When tetragonal As1 Cd1 La1 O1 (P4/nmm, #129) (on the lattice of LaZnAsO) is calculated with r2SCAN (remark: without LO-TO splitting), the top optical phonon is 430 cm-1.
We ran PBEsol on trigonal Ba3 Se2 Te1 (P-3m1, #164) (remark: without LO-TO splitting) and found that its top optical phonon is 148 cm-1.
When rhombohedral Cd1 In4 P4 Se1 (R3m, #160) (+1.2% shear strain between [1-100] and [11-20]) is calculated with r2SCAN (remark: without LO-TO splitting), the top optical phonon is 327 cm-1.
We ran r2SCAN on rhombohedral Ni1 Pd1 Sn4 (R-3m, #166) (remark: without LO-TO splitting) and found that its top optical phonon is 167 cm-1.
When tetragonal As1 In2 N1 (P4/mmm, #123) is calculated with AM05 (remark: without LO-TO splitting), the top optical phonon is 254 cm-1.
We ran r2SCAN on orthorhombic In1 Nb1 Sn1 (Cmcm, #63) (remark: without LO-TO splitting) and found that its top optical phonon is 217 cm-1.
We ran PET-OMat-S (machine-learned potential) on tetragonal Ag1 Hf1 Mo1 Ti1 (P4mm, #99) (remark: without LO-TO splitting) and found that its top optical phonon is 271 cm-1.
When black P (Cmce) is calculated with r²SCAN+D3(BJ) (remark: without LO-TO splitting), the top optical phonon is 481 cm-1. In the lab, it shows a highest zone-centre phonon of 467 cm⁻¹ (orthorhombic A17 black phosphorus, Raman).
When hexagonal B2 Co3 Y1 (P6/mmm, #191) (at 20 GPa) is calculated with HSE06 (remark: without LO-TO splitting), the top optical phonon is 681 cm-1.
We ran HSE06 on rhombohedral Cu2 In4 Ni1 (R-3m, #166) (remark: without LO-TO splitting) and found that its top optical phonon is 225 cm-1.
We ran PBEsol on monoclinic ordered Sn0.5Ge0.5Se2 (C2, #5) (-1% uniaxial strain along [100]) (remark: without LO-TO splitting) and found that its top optical phonon is 277 cm-1.
We ran HSE06 on orthorhombic Hf2N (dihafnium nitride) (Pnnm, #58) (remark: without LO-TO splitting) and found that its top optical phonon is 567 cm-1.
We ran PBEsol on rhombohedral Ga4 In1 N3 Sb2 (R3m, #160) (remark: without LO-TO splitting) and found that its top optical phonon is 677 cm-1.
When WMo3Se8 (P-6m2) is calculated with GFN1-xTB (tight binding) (remark: doubtful: it relaxed to a cell whose proportions differ from the given one's by over 8%; without LO-TO splitting), the top optical phonon is 302 cm-1.
We ran HSE06 on L12 TiRh3 (+3% uniaxial strain along [001]) (remark: without LO-TO splitting) and found that its top optical phonon is 230 cm-1.
When pyrite-type tin dioxide is calculated with PBEsol (remark: without LO-TO splitting), the top optical phonon is 630 cm-1. Experiment gives SnO2 (rutile, P42/mnm) a highest zone-centre phonon of 779.2 cm⁻¹ (powder, Raman).